Calculated properties

Task: estimate the r2SCAN result for ZrAg4 (I4/m).
Answer: atomic volume 18.0 Å³/atom

Q: What does r2SCAN give for Li8O6Y (R-3, #148)?
A: The atomic volume is 9.5 Å³/atom.

Task: estimate the r2SCAN result for Ba3Ga8Sn3 (C2/m).
Answer: atomic volume 25.4 Å³/atom

Q: What does r2SCAN+rVV10 give for Rb2S6ThU (P2_1/c, #14)?
A: The atomic volume is 28.9 Å³/atom.

Task: estimate the r2SCAN result for Fe2VAl (P4/mmm).
Answer: atomic volume 11.4 Å³/atom

Task: estimate the r2SCAN+U result for InMg2MoO6 (P1, #1).
Answer: atomic volume 11.1 Å³/atom

Task: estimate the r2SCAN result for AsDyTe (Pnma, #62).
Answer: atomic volume 25.2 Å³/atom
In experiments on AsDyTe (Pnma), the volume is 24.71 Å³/atom (153 K, diffraction).

Q: What does r2SCAN give for EuO3Se (Pnma, #62)?
A: The atomic volume is 14.9 Å³/atom.

Q: What does r2SCAN give for Nb2WPd (Cmmm)?
A: The atomic volume is 16.5 Å³/atom.

Task: estimate the r2SCAN+rVV10 result for CuScTe2 (P2/m, #10).
Answer: atomic volume 25.2 Å³/atom

Task: estimate the r2SCAN+rVV10 result for Rb4AuHBr2 (P2/m).
Answer: atomic volume 37.5 Å³/atom

Q: What does r2SCAN+U give for Na4O12P3V2 (Cc, #9)?
A: The atomic volume is 11.7 Å³/atom.

Task: estimate the r2SCAN+U result for FeGaLi2O4 (P2/m, #10).
Answer: atomic volume 9.0 Å³/atom

Task: estimate the r2SCAN+rVV10 result for BrIMg (C2/m, #12).
Answer: atomic volume 30.6 Å³/atom

Q: What does r2SCAN give for CrLa2S6V (P2_1/c, #14)?
A: The atomic volume is 20.7 Å³/atom.

Task: estimate the r2SCAN result for Au2ScZn3 (P6/mmm, #191).
Answer: atomic volume 16.9 Å³/atom

Task: estimate the r2SCAN result for C3Hf2Zr (Pnma, #62).
Answer: atomic volume 12.7 Å³/atom

Q: What does r2SCAN+rVV10 give for I4Nb4Te17 (C2/c, #15)?
A: The atomic volume is 34.6 Å³/atom.

Q: What does r2SCAN give for Ni4IrPd (P4/mmm)?
A: The atomic volume is 12.1 Å³/atom.

Task: estimate the r2SCAN result for As2MnNiSr (I-4m2, #119).
Answer: atomic volume 19.8 Å³/atom

Task: estimate the r2SCAN+rVV10 result for BiBr6CsCu (P1, #1).
Answer: atomic volume 33.3 Å³/atom

Task: estimate the r2SCAN result for Ir2La2Y3 (C2/m, #12).
Answer: atomic volume 28.5 Å³/atom

Q: What does r2SCAN+rVV10 give for Br6CdCsLa (P-31c, #163)?
A: The atomic volume is 40.9 Å³/atom.

Task: estimate the r2SCAN result for Pd8PtCu2 (C2/m).
Answer: atomic volume 14.4 Å³/atom